Simulation summary

Compound; Space group; Case; measured; Functional; Remark; Result
Zn3InGaO6; R3m; ε_[0001] = +1.5%, uniaxial; -; PET-MAD-S 1.6 (machine-learned potential); -; volume 11.8 Å³/atom
LuYZrTa; Pmm2; P = 4 GPa; -; DFT-PBEsol; -; volume 22.5 Å³/atom
ordered Ta0.5Nb0.5C; P3m1; with the lattice vectors of TaNbN2; -; DFT-PBEsol; -; density of states within about 0.4 eV of the Fermi level 0.472 states/eV per atom
1T-cobalt ditelluride; -; -; CoTe2 (Pnnm): volume 21.60 Å³/atom (diffraction); rev-vdW-DF2; -; volume 22.3 Å³/atom
LiAgSe; F-43m; -; -; MACE-MPA-0 (machine-learned potential); -; formation energy -0.67 eV/atom
ordered W0.5Mo0.5O3; P2_1; ε_[010] = +3%, uniaxial; -; DFT-PBEsol; doubtful; "shortest distance from W to its first shell of neighbours 1.771 Å; longest distance from W to its first shell of neighbours 2.158 Å"
Cu3NbSe2S2; Cmm2; biaxially strained by +1% in the (001) plane; -; DFT-PBE; -; mean electron effective mass 1.13 m_e
ZrBrCl; P4/nmm; -; -; DFT (LDA); -; formation energy -1.24 eV/atom